Simulation summary

HSE06 run on Pa2O5 (R-3m) finished: calculated minimum vertical gap between the valence and conduction bands = 4.77 eV, density = 9.60 g/cc; vs observed: Pa2O5 (cubic fluorite-related, Fm-3m): density 11.14 g/cm³
LDA run on Na2Pd3B (P6/mmm) finished: density = 6.29 g/cc, decomposition energy (negative if stable) = 76 meV/atom, D(EF) = 0.27 per eV per atom
r²SCAN+rVV10 run on Tl4SnTe3 (#140) finished: average volume per atom = 31.7 Å³ per atom; vs observed: volume 31.84 Å³/atom (diffraction)
HSE06 with spin-orbit coupling run on LaBiTe3 (R3m) finished: single-axis share of the spin texture at the conduction band minimum in HSE06 = 50 %, HSE06 spin-splitting energy ΔE at the CBM = 344 meV, energy gap Eg from the HSE06 hybrid functional with spin–orbit interaction = 0.12 eV, HSE06 share of the spin texture along one axis near the VBM = 50 %, VBM spin splitting (HSE06) = 193 meV, HSE06 linear spin-splitting constant α_VBM = 2.54 eV Å